Calculated properties

cubic MnFe3Co4 [No. 229] was studied in DFT (r2SCAN), where its maximum magnetic moment on an individual atom equals 3.30 μB, its magnetization equals 2.39 T, its abs(P(EF)) equals 63 % and its E(lowest non-FM order) − E(FM) equals 198 meV per magnetic atom. Within DFT (r2SCAN), orthorhombic Sm3NiSi2 [No. 62] (remark: 4f moments left out; the magnetic order is undecided) is found to have a maximum magnetic moment on an individual atom of 0.10 μB, a magnetization of 0.08 T and an abs(P(EF)) of 42 %. monoclinic Cs8Cd7In8ReF48 [No. 8] was studied in DFT (r2SCAN) (remark: the magnetic order is undecided), where its maximum magnetic moment on an individual atom equals 1.03 μB, its magnetization equals 0.02 T, its abs(P(EF)) equals 0.00 % and its E(lowest non-FM order) − E(FM) equals 0.0 meV per magnetic atom. Within r²SCAN+rVV10, tetragonal MoIn7Ga8Sb16 [No. 121] is found to have a maximum magnetic moment on an individual atom of 2.07 μB, a magnetization of 0.03 T and an E(lowest non-FM order) − E(FM) of 6 meV per magnetic atom. cubic Hg2Ir2O7 [No. 227] was studied in DFT (r2SCAN) (remark: the magnetic order is undecided), where its maximum magnetic moment on an individual atom equals 0.23 μB, its magnetization equals 0.10 T, its abs(P(EF)) equals 3 % and its E(lowest non-FM order) − E(FM) equals 6 meV per magnetic atom. RbLaMnWO6 [P21] was studied in r²SCAN+U, where its maximum magnetic moment on an individual atom equals 4.20 μB, its magnetization equals 0.00 T and its E(lowest non-FM order) − E(FM) equals -3.9 meV per magnetic atom. Within DFT-PBEsol, tetragonal CaScSb [No. 139] is found to have a maximum magnetic moment on an individual atom of 0.38 μB, a magnetization of 0.09 T, an abs(P(EF)) of 44 % and an E(lowest non-FM order) − E(FM) of 4 meV per magnetic atom. Within DFT (r2SCAN), layered Li2MnO3 [C2/m] is found to have a maximum magnetic moment on an individual atom of 2.48 μB, a magnetization of 0.00 T and an E(lowest non-FM order) − E(FM) of -2 meV per magnetic atom. In experiments on it, the ordered moment is 2.29 μB (monoclinic layered honeycomb, single crystal, for Mn, 10 K, single-crystal neutron diffraction). Within r²SCAN+U, trigonal BaLa8CoSi6O26 [No. 143] (remark: the magnetic order is undecided) is found to have a maximum magnetic moment on an individual atom of 2.69 μB, a magnetization of 0.06 T and an E(lowest non-FM order) − E(FM) of 0.0 meV per magnetic atom. Within DFT (r2SCAN), orthorhombic La6Sn3O2 [No. 65] (remark: the magnetic order is undecided) is found to have a maximum magnetic moment on an individual atom of 0.13 μB, a magnetization of 0.10 T and an abs(P(EF)) of 42 %. Within DFT (r2SCAN), triclinic Ba24FeZr5O36 [No. 1] (remark: the magnetic order is undecided) is found to have a maximum magnetic moment on an individual atom of 3.04 μB, a magnetization of 0.04 T and an E(lowest non-FM order) − E(FM) of 0.0 meV per magnetic atom. triclinic Sr7Pa4ZrF44 [No. 1] was studied in DFT (r2SCAN) (remark: the magnetic order is undecided), where its maximum magnetic moment on an individual atom equals 0.61 μB, its magnetization equals 0.03 T and its E(lowest non-FM order) − E(FM) equals 0.0 meV per magnetic atom. Within r²SCAN+rVV10, calcite-type titanium borate is found to have a maximum magnetic moment on an individual atom of 0.74 μB, a magnetization of 0.25 T and an E(lowest non-FM order) − E(FM) of 3 meV per magnetic atom. Within DFT (r2SCAN), ScMo2O6 [P21/c] is found to have a maximum magnetic moment on an individual atom of 0.14 μB, a magnetization of 0.06 T and an abs(P(EF)) of 2 %. triclinic Ba8Ca8CrMo7F56 [No. 1] was studied in r²SCAN+U (remark: the magnetic order is undecided), where its maximum magnetic moment on an individual atom equals 2.40 μB, its magnetization equals 0.23 T and its E(lowest non-FM order) − E(FM) equals 0.0 meV per magnetic atom. hexagonal barium cobalt orthosilicate [No. 173] was studied in DFT (r2SCAN) (remark: the magnetic order is undecided), where its maximum magnetic moment on an individual atom equals 2.43 μB, its magnetization equals 0.00 T and its E(lowest non-FM order) − E(FM) equals -2 meV per magnetic atom. rhombohedral Li6Ni7 [No. 166] was studied in DFT (r2SCAN) (remark: the magnetic order is undecided), where its maximum magnetic moment on an individual atom equals 0.56 μB, its magnetization equals 0.00 T, its abs(P(EF)) equals 0.00 % and its E(lowest non-FM order) − E(FM) equals -1 meV per magnetic atom. Within DFT (r2SCAN), Mn2FeGaN [C2/m] is found to have a maximum magnetic moment on an individual atom of 2.93 μB, a magnetization of 0.00 T, an abs(P(EF)) of 0.00 % and an E(lowest non-FM order) − E(FM) of -111 meV per magnetic atom. Within r²SCAN+U, MgMnHf2O6 [R3] is found to have a maximum magnetic moment on an individual atom of 4.22 μB, a magnetization of 0.00 T and an E(lowest non-FM order) − E(FM) of -3 meV per magnetic atom. Within DFT (r2SCAN), hexagonal WCo [No. 194] (remark: the magnetic order is undecided) is found to have a maximum magnetic moment on an individual atom of 0.73 μB, a magnetization of 0.00 T, an abs(P(EF)) of 0.00 % and an E(lowest non-FM order) − E(FM) of -1 meV per magnetic atom. Within DFT (r2SCAN), Ti2FeIrSb2 [R3m] (remark: the magnetic order is undecided) is found to have a maximum magnetic moment on an individual atom of 1.90 μB, a magnetization of 0.10 T, an abs(P(EF)) of 83 % and an E(lowest non-FM order) − E(FM) of 0.0 meV per magnetic atom. Within r²SCAN+U, triclinic Fe13Ti7O30 [No. 1] is found to have a maximum magnetic moment on an individual atom of 3.90 μB, a magnetization of 0.09 T and an E(lowest non-FM order) − E(FM) of -85 meV per magnetic atom. Within hybrid DFT (HSE06), tetragonal LaMoO4 [No. 88] is found to have a maximum magnetic moment on an individual atom of 0.44 μB, a magnetization of 0.00 T and an E(lowest non-FM order) − E(FM) of -1 meV per magnetic atom. Within r²SCAN+U+rVV10, rhodochrosite (MnCO3) [R-3c] is found to have a maximum magnetic moment on an individual atom of 4.29 μB, a magnetization of 0.00 T and an E(lowest non-FM order) − E(FM) of -12 meV per magnetic atom. Measurements on it find an ordered moment of 5 μB (calcite, for Mn).